Computed values

| crystal | symmetry | system | functional | remark | result | measured |
|---|---|---|---|---|---|---|
| ZrVC2 (10-10) | R-3m | slab thickness = 4.5 Å | MACE-MPA-0 (machine-learned potential) | - | surface energy 3.05 J/m² | - |
| Fe6PtNi | P4/mmm | neutral Fe vacancy (next to 10 Fe and 4 Pt), 32-atom cell | rev-vdW-DF2 | - | density of states within about 0.4 eV of the Fermi level 1.036 states/eV per atom; spin polarisation near the Fermi level -57.66 %; net spin moment of the cell 67.09 μB; largest spin moment on one atom 2.828 μB | - |
| CsCl-type CsI | Pm-3m | (110) surface, 9.6 Å film | PBE0@PBE | - | electron affinity 0.93 eV | CsI (Pm-3m): electron affinity 0.1 eV |
| CdZn5O6 | P3m1 | - | PBEsol | - | lattice constant a 3.269 Å; lattice constant c 16.09 Å | - |
| GaAlO3 (10-11) | R-3 | slab thickness = 8.1 Å | SevenNet-l3i5 (machine-learned potential) | - | surface energy 1.57 J/m² | - |
| sulvanite-type Cu3TaS4 | P-43m | - | PBE | - | volume 21.5 Å³ per atom | - |
| NaBaP (10-10) | P-62m | slab thickness = 20.4 Å | PBE | doubtful: it includes the strain energy of another functional's geometry | surface energy 0.55 J/m² | - |
| hexagonal caesium magnesium chloride (11-20) | P63/mmc | slab thickness = 14.9 Å | PBE | - | ionization potential 6.78 eV | - |
| Ag2PAs2Br | Pmn21 | - | PBE | - | formation energy 0.05 eV per atom | - |
| ordered MoS0.5Se1.5 | Pmn21 | isolated sheet, 2-layer | r2SCAN+D3(BJ) | - | cleavage energy 0.46 J/m² | - |
| rock-salt silver monobromide | - | - | PBE | - | static dielectric constant 17.1 | static permittivity 12.17 (298 K) |
| SnMoS2Se2 | Cm | isolated sheet, 2-layer | r²SCAN | - | work function 5.66 eV | - |
| rock-salt columbium carbide (110) | Fm-3m | slab thickness = 6.3 Å | PBEsol | - | mean distance to the nearest neighbour 2.121 Å; distance between the film's outermost nuclei 4.694 Å; shortest distance between two atoms 2.076 Å | - |
| Mo2SSe2Te | P3m1 | substitutional Br on the Se site (site 1 of 2), sublattice concentration 1/8 | rVV10 | doubtful: it includes the strain energy of another functional's geometry | substitution energy 0.52 eV | - |
| 3C-SiC | F-43m | - | GLLB-SC | - | calculated smallest direct gap 5.603 eV | smallest direct gap 6.0 eV (cubic, 300 K) |
| common salt (NaCl) | - | (110) facet, slab thickness = 11.9 Å | PBE+D3 | - | surface energy 0.49 J/m² | NaCl (Fm-3m): surface energy 0.3 J/m² (experimental) |
| BaSrTiNbO6 | F-43m | - | PBE | - | formation energy -2.95 eV per atom | - |
| CoNiGeSi | - | film, in (001) orientation,, roughly 9 angstroms thick, using the ordered phase's crystallographic axes, outermost cobalt atoms replaced by platinum | r²SCAN | - | calculated band gap 0.00 eV | - |
| Pd3Ni3GeSi2 | P-6 | substitutional In on the Si site (next to 6 Ni and 3 Pd), 16.7% In doping | PBEsol | - | lattice constant a 6.143 Å; lattice constant c 3.579 Å; mean distance from the doped site to its 9 nearest neighbours 2.534 Å; change in volume per atom 3.139 % | - |
| ReRu3 (0001) | P63/mmc | slab thickness = 4.3 Å | PBEsol | - | work function 5.06 eV | - |
| Li2AgAlN2 | Pmn21 | - | LDA | doubtful: it includes the strain energy of another functional's geometry | formation energy -0.73 eV per atom | - |
| rock-salt PbSe | Fm-3m | (001) surface, 15.5 Å film | HSE06@PBE | - | ionization potential 4.75 eV | - |
| Ru2Co5Ge2Si2 | P3m1 | - | PBEsol | - | volume 12.4 Å³ per atom | - |
| ordered InP0.5Sb0.5 | R3m | - | PET-OMAD-S (machine-learned potential) | - | volume 29.8 Å³ per atom | - |
| Na2LiCo3O6 (100) | C2/m | slab thickness = 18.9 Å | LDA+U | doubtful: it includes the strain energy of another functional's geometry | surface energy 1.30 J/m² | - |
| AlSb | F-43m | (110) surface, 17.4 Å film | PBEsol | - | electron affinity 4.27 eV | electron affinity 3.6 eV ((110) face, photoelectric threshold minus the band gap) |
| ordered SnS0.25Se1.75 | - | neutral Se monovacancy (site 7 of 7) in a sheet, 36-atom supercell, referenced to the pure elements | r²SCAN | doubtful: it includes the strain energy of another functional's geometry | formation energy 1.72 eV | - |
| anatase-type zirconium(IV) oxide (100) | - | slab thickness = 6.0 Å | PBE | - | electron affinity 2.91 eV | ZrO2 (phase not stated): electron affinity 2.5 eV |
| CoWP (001) | Pnma | slab thickness = 6.7 Å | PET-OMAD-S (machine-learned potential) | - | surface energy 2.66 J/m² | - |
| BaPbTi2O6 | I4mm | - | PET-OMat-S+D3(BJ) (machine-learned potential) | - | highest zone-centre vibration of the computed cell 783.8 cm⁻¹ | - |
| carbon dioxide (CO2) | - | film, in (0001) orientation,, thickness ~8 Å, S replacing the outermost O atoms | HSE06@PBE | - | calculated smallest direct gap 3.927 eV | - |
| InScAl2O6 | P21/c | (001) surface, 10.3 Å film | PBEsol0 | - | calculated band gap 4.02 eV | - |